Simulation summary

## CrRbTe<sub>2</sub> in #15
r2SCANh results
net magnetization: 0.00 Bohr magnetons per atom

## Cr<sub>2</sub>YGe<sub>2</sub> in #139, lattice parameters set to YCr<sub>2</sub>Si<sub>2</sub> values
mBEEF results
net magnetization: 0.00 Bohr magnetons per atom

## Pt<sub>2</sub>Ni<sub>3</sub>Co<sub>5</sub> in #38
HSEsol results
remark: doubtful: the cells may be in different spin or electronic states, so their differences needn't come from the stated change
net magnetization: 1.33 Bohr magnetons per atom

## Co<sub>10</sub>WNb in #149, pressurized to 3 GPa
optPBE-vdW results
net magnetization: 0.79 Bohr magnetons per atom

## MnNa<sub>2</sub>SiSe<sub>4</sub> in #81, biaxially strained by +0.5% in the (100) plane
DFT-HSE06 results
net magnetization: 0.00 Bohr magnetons per atom

## MnPt6Zn in P4/mmm
DFT (LDA) results
net magnetization: 0.48 Bohr magnetons per atom

## PtCo<sub>4</sub>Fe in #216
DFT-HSE06 results
net magnetization: 1.88 Bohr magnetons per atom

## Au<sub>2</sub>Ti in #139, biaxially strained by +1.5% in the (110) plane
AM05 results
remark: doubtful: the smearing may have much effect on the result
net magnetization: 0.09 Bohr magnetons per atom

## fluorite-type AmO<sub>2</sub>, (001) in-plane biaxial strain of +2.25%, no out-of-plane cell relaxation
DFT-HSE06 results
net magnetization: 1.67 Bohr magnetons per atom

## CuAu-type PtNi, biaxially strained by -1.2% in the (100) plane
DFT-r2SCAN results
net magnetization: 0.63 Bohr magnetons per atom
lab value: unstrained Ni0.5Pt0.5 (alloy, Fm-3m): saturation moment per atom = 0.22 μB (average moment per atom)

## Ga<sub>4</sub>NiFe<sub>2</sub>Y in #166
HSE03 results
net magnetization: 0.68 Bohr magnetons per atom

## VMgF<sub>6</sub> in #12, (100) in-plane biaxial strain of +2%, no out-of-plane cell relaxation
DFT-HSE06 results
remark: doubtful
net magnetization: 0.12 Bohr magnetons per atom

## IrCo<sub>3</sub>Ta<sub>2</sub> in #166
MS-B86bl results
net magnetization: 0.55 Bohr magnetons per atom

## Ag<sub>12</sub>Ni<sub>3</sub>CuNb<sub>8</sub> in #166
DFT-PBEsol results
net magnetization: 0.26 Bohr magnetons per atom

## Cs2MnBr4 in I4/mmm
DD-RSH-CAM results
remark: not the ground state
net magnetization: 0.71 Bohr magnetons per atom

## Cr4AlN3 in P63/mmc
MS1 results
net magnetization: 1.27 Bohr magnetons per atom